With DFT (r2SCAN), we obtain for MoN2 (#187) a compression modulus of 349 GPa. Experiment gives MoN2 (3-layer polytype, R3m) a bulk modulus of 77 GPa (powder, 300 K, synchrotron XRD in diamond-anvil cell).